Crystal, Space group, Method, Remark, Result, expt.
Zr2Mn3Co3Ir2, Imm2, r²SCAN, -, largest atomic moment 3.83 μB; magnetisation 1.16 T; size of the spin polarisation at Fermi level 31 %; lead of parallel spins over the best other order 27 meV per magnetic atom, -
KV(SO4)2, R-3, r2SCAN+U, the magnetic order is undecided, largest atomic moment 1.58 μB; magnetisation 0.15 T; lead of parallel spins over the best other order 0.0 meV per magnetic atom, -
CsMoF6, P-1, r2SCAN+U, the magnetic order is undecided, largest atomic moment 0.53 μB; magnetisation 0.08 T; lead of parallel spins over the best other order 0.0 meV per magnetic atom, -
BaNd2NiO5, Immm, PBE, 4f moments left out, largest atomic moment 1.39 μB; magnetisation 0.00 T; lead of parallel spins over the best other order -133 meV per magnetic atom, -
U4BC3, C2/m, r²SCAN, the magnetic order is undecided, largest atomic moment 0.95 μB; magnetisation 0.00 T; size of the spin polarisation at Fermi level 0.0 %, -
NaLa2RuO6, P21/c, r²SCAN, -, largest atomic moment 1.58 μB; magnetisation 0.00 T; lead of parallel spins over the best other order -9 meV per magnetic atom, "ordered moment = 1.87 μB (for Ru, at 4 K, by neutron diffraction, on a powder)"
MgMnPt, Pnma, r²SCAN, -, largest atomic moment 4.07 μB; magnetisation 0.00 T; size of the spin polarisation at Fermi level 0.0 %; lead of parallel spins over the best other order -75.8 meV per magnetic atom, -
Sr3VHO4, Pmmm, r²SCAN, -, largest atomic moment 1.27 μB; magnetisation 0.00 T; lead of parallel spins over the best other order -109 meV per magnetic atom, -
LiNi3, Imm2, r²SCAN, -, largest atomic moment 0.65 μB; magnetisation 0.46 T; size of the spin polarisation at Fermi level 55 %; lead of parallel spins over the best other order 40 meV per magnetic atom, -
Cr3V3O10, P-1, r2SCAN+U, -, largest atomic moment 2.46 μB; magnetisation 0.94 T; lead of parallel spins over the best other order 2 meV per magnetic atom, -
Na3Ni10O20, P2/m, r2SCAN+rVV10, the magnetic order is undecided, largest atomic moment 0.80 μB; magnetisation 0.00 T; lead of parallel spins over the best other order -1 meV per magnetic atom, -
CeRu2Si2, I4/mmm, r²SCAN, -, largest atomic moment 0.83 μB; magnetisation 0.13 T; size of the spin polarisation at Fermi level 34 %; lead of parallel spins over the best other order 16 meV per magnetic atom, -